HSE03 gives CuNiPtZr (Pmmm) a theoretical bandgap energy of 0.00 eV.
HSE03 predicts that ordered Al0.5Ga0.5 (P-6m2) (in the MgGa lattice) has a theoretical bandgap energy of 0.00 eV.
DD-PBE0 gives spinel cadmium aluminum oxide (Fd-3m) (strained +4.5% in shear between [110] and [001]) a theoretical bandgap energy of 5.40 eV.
SCAN0 gives ordered Cd0.5Zn0.5S0.5Se0.5 (P3m1) (-2.4% biaxial strain in (0001), no Poisson relaxation) a theoretical bandgap energy of 3.21 eV. When Cd0.5Zn0.5S0.5Se0.5 (wurtzite, P63mc) is measured, the band gap is 2.45 eV (film, 300 K, optical transmission).